Task: estimate the PET-OMat-S (machine-learned potential) result for chalcopyrite GaCuSe₂ (I-42d) (+1% biaxial strain in the (100) plane) (remark: without LO-TO splitting).
Answer: top zone-centre optical mode 227 cm-1
When unstrained GaCuSe2 (I-42d) is measured, the highest zone-centre phonon is 257 cm⁻¹ (polarised infrared reflectivity).

Q: What does GAM give for CrSi2 (Fddd) (remark: without LO-TO splitting)?
A: The top zone-centre optical mode is 573 cm-1.
Measurements on CrSi2 (P6422) find a highest zone-centre phonon of 456 cm⁻¹ (single crystal, 295 K, circularly polarised Raman).

Task: estimate the r²SCAN result for AlLaTe₂ (Pm) (remark: without LO-TO splitting).
Answer: top zone-centre optical mode 279 cm-1

Task: estimate the r²SCAN result for AlGa₅P₂Sb₄ (P3m1) (remark: without LO-TO splitting).
Answer: top zone-centre optical mode 353 cm-1

Task: estimate the r²SCAN result for InNbO₂ (R-3m) (on the lattice of VInO2) (remark: without LO-TO splitting).
Answer: top zone-centre optical mode 535 cm-1

Task: estimate the r²SCAN result for AuRbH₂I₄ (I222) (on the lattice of RbAgH2I4) (remark: without LO-TO splitting).
Answer: top zone-centre optical mode 647 cm-1

Q: What does PBEsol give for Pd2Au2Sn (I4/mmm) (remark: without LO-TO splitting)?
A: The top zone-centre optical mode is 156 cm-1.

Task: estimate the PBEsol result for SnCdK₂S₄ (C2) (+1.6% uniaxial strain along [010]) (remark: without LO-TO splitting).
Answer: top zone-centre optical mode 345 cm-1

Task: estimate the PBEsol result for Sc₃As₂S (Immm) (remark: without LO-TO splitting).
Answer: top zone-centre optical mode 291 cm-1

Q: What does PBEsol give for ZnHg₃SeTe₃ (Pmm2) (+2.4% biaxial strain in the (001) plane) (remark: without LO-TO splitting)?
A: The top zone-centre optical mode is 177 cm-1.

Task: estimate the r²SCAN result for YMg₅ (Cmmm) (remark: without LO-TO splitting).
Answer: top zone-centre optical mode 244 cm-1

Q: What does PBEsol give for Au₂Pd₃Ti (Cmmm) (remark: without LO-TO splitting)?
A: The top zone-centre optical mode is 228 cm-1.